Simulation summary

Formula, Symmetry, Case, Theory, Volume per atom [A^3/atom], expt.
ordered Sr0.5Ca0.5O2, "C2, monoclinic", -1.5% biaxial strain in the (001) plane, HSE06 hybrid DFT, 13.8, -
wurtzite BP, -, +1% biaxial strain in the (10-10) plane, TM, 11.7, unstrained BP (F-43m): volume 11.68 Å³/atom (diffraction)